DFT results

Q: What does revPBE give for CoGa2O4 (Imma)?
A: The E_f is -1.35 eV/atom.

Q: What does r2SCANh give for CdI2-type CoI₂?
A: The calculated energy gap is 2.30 eV.

Task: estimate the HSE06+D3 result for half-Heusler TiCoSb (F-43m).
Answer: E_f -0.64 eV/atom

Task: estimate the HSEsol result for LiBaF3 (Pm-3m).
Answer: E_f -3.68 eV/atom

Task: estimate the r²SCAN result for rhombohedral KIO₃.
Answer: crystal cohesive energy 3.11 eV/atom

Task: estimate the G0W0 and the Bethe-Salpeter equation, for the lowest exciton, which may be dark or indirect result for Pb2O3 (P21/c) (on the r2SCAN structure) (remark: estimated for the indirect exciton, with the direct one at 2.07 eV).
Answer: calculated optical (excitonic) gap 1.97 eV

Q: What does r2SCANh give for Pd?
A: The Pd spin moment is 0.51 Bohr magnetons.

Task: estimate the vdW-DF2 result for tetragonal Co₂B (I4/mcm, No. 140).
Answer: lattice parameter a 5.021 Å and unit-cell parameter c 4.387 Å
Experiment gives Co2B (I4/mcm) a = 5.012, c = 4.22 Å (C16 (CuAl2 type)).

Q: What does GGA-PBEsol give for 211 MAX phase Ti₂AlC?
A: The lattice parameter a is 3.038 Å and the unit-cell parameter c is 13.636 Å.
When Ti2AlC (P63/mmc) is measured, a = 3.04, c = 13.6 Å (MAX phase).

Q: What does rVV10 give for rock-salt PbSe (Fm-3m, No. 225)?
A: The elastic tensor component C33 is 121 GPa, the elastic tensor component C44 is 16.5 GPa and the elastic tensor component C66 is 16.5 GPa.
When it is measured, the C44 is 15.9 GPa (300 K).

Q: What does vdW-DF-cx give for orthorhombic KV₄O₁₀ (Cmcm, No. 63)?
A: The average volume per atom is 13.1 A^3/atom.
Measurements on KV4O10 (Cmcm) find a volume of 13.26 Å³/atom (diffraction).

Q: What does HSE give for cubic Pd₂TiIn (Fm-3m, No. 225)?
A: The magnetic moment is 0.18 μB/atom.

Task: estimate the SCAN result for FeSi-type OsSi.
Answer: average volume per atom 13.2 A^3/atom
In the lab, OsSi (P213) shows a volume of 13.22 Å³/atom (diffraction).

Task: estimate the PBE+D3 result for tetragonal Ca₁₂Al₁₄O₃₃ (I-4, No. 82).
Answer: calculated energy gap 2.04 eV
Experiment gives Ca12Al14O33 (C12A7, I-43d) a band gap of 7.0 eV.

Q: What does r2SCANh give for Heusler Ni₂HfAl?
A: The average volume per atom is 13.7 A^3/atom.

Task: estimate the r2SCAN+D3 result for antifluorite Mg2Ge (Fm-3m).
Answer: lattice parameter a 6.326 Å
In experiments on it, a = 6.378 Å.

Task: estimate the GGA-PBEsol result for GdAlO₃ perovskite (Pnma, No. 62) (remark: on the crystal relaxed again in that).
Answer: static k value 19.9
When it is measured, the static permittivity is 18 (perovskite, ceramic, at microwave frequency).

Q: What does revPBE+D3 give for cubic ErPdSb (F-43m, No. 216)?
A: The bulk modulus B is 103 GPa.

Q: What does B3LYP give for orthorhombic EuZnGeS₄ (Fddd, No. 70)?
A: The Eu spin moment is 6.94 Bohr magnetons.

Q: What does r2SCAN0 give for rock-salt SrTe (Fm-3m) (on the r2SCAN+rVV10 structure)?
A: The calculated smallest valence-to-conduction band separation at the same k-point is 4.20 eV.
As measured, it has a smallest direct gap of 3.6 eV (optical spectroscopy).

Q: What does AM05 give for Nb₂CAs MAX phase?
A: The longitudinal sound speed is 6.99 km s⁻¹, the transverse sound velocity vt is 3.99 km s⁻¹ and the Debye temp. is 543 K.
When it is measured, the Debye temperature is 520 K (211 MAX phase, calorimetric).

Q: What does vdW-DF-cx give for hexagonal BaV₆O₁₁ (P6₃/mmc, No. 194)?
A: The magnetic moment is 0.07 μB/atom.

Q: What does r²SCAN give for wolframite-type MgWO₄ (r2SCAN-D4 optimized structure)?
A: The electronic contribution to the dielectric constant is 4.11.

Q: What does LDA give for tetragonal Cu₄O₃ (I4₁/amd, No. 141)?
A: The lattice parameter a is 5.725 Å and the unit-cell parameter c is 9.637 Å.
Experimentally, it has a = 5.84, c = 9.93 Å (paramelaconite, tetragonal).